Cu3NbSeTe3 (space group R3m); DFT-PBEsol; computed band gap 0.83 eV
LiNa2RbSSe (space group Imm2); DFT-r2SCAN; atomic volume 26.7 Å3/atom
CoFe2Ge (space group P4/mmm), -0.5% (100) biaxial strain; optB88-vdW; N(E) within ~0.2 eV of EF 0.969 states/eV per atom; average Fermi velocity 1.814 10⁵ m/s; degree of spin polarisation around EF -71.79 %; maximum local spin moment 2.304 μB
AgAuBi2O4 (space group C2/m); DFT-r2SCAN; atomic volume 18.1 Å3/atom
wurtz-stannite Ag2CdS4Si, shear strain of +1.2% between the [010] and [100] directions; PET-OMAD-S (machine-learned potential); strain energy per atom 0.129 meV atom⁻¹; shearing stress (τ) 0.171 GPa
HfSTe7Zr3 (space group P3m1); r2SCAN+rVV10; minimum optical phonon frequency ω_min at the Γ point (imaginary modes negative) 15.04 cm^-1
B2CoIr2Sc (space group Cccm), +1% (010) biaxial strain; PET-OMat-S (machine-learned potential); strain energy per atom 3.029 meV atom⁻¹; mean in-plane stress (negative in compression) 3.966 GPa
Mn2AlB2 MAB phase (space group Cmmm); DFT (LDA); N(E) within ~0.2 eV of EF 0.653 states/eV per atom; degree of spin polarisation around EF 18.81 %; maximum local spin moment 0.318 μB [measured: ordered moment = 0.71 μB (for Mn, at 1.6 K, by neutron diffraction)]
AlAsGa3N3 (space group Pm), -1.2% (001) biaxial strain; DFT-r2SCAN; minimum optical phonon frequency ω_min at the Γ point (imaginary modes negative) 65.55 cm^-1
cubic Al3Zr, external pressure of 3 GPa; DFT-PBEsol; minimum optical phonon frequency ω_min at the Γ point (imaginary modes negative) 224.2 cm^-1
rock-salt ZnO (space group Fm-3m); r2SCAN+D4; atomic volume 9.6 Å3/atom [measured: ZnO (P63mc): volume = 11.80 Å³/atom (diffraction)]
CdZn2S3 (space group P3m1), +1.6% biaxial strain in the (11-20) plane; DFT-PBEsol; conduction-band effective mass 0.14 m_0